Simulation summary

compound	space group	system	method	calculated E<sub>g</sub>^dir [eV]	experiment
nickel orthotellurate	R3	based on the r²SCAN + U crystal structure	HSE	3.45	band gap = 2.6 eV (single crystal, optical transmittance)
zinc telluride	-	lattice parameters and atomic positions from r2SCAN+rVV10	DD-r2SCANH with spin-orbit coupling	2.29	band gap = 2.26 eV (298 K)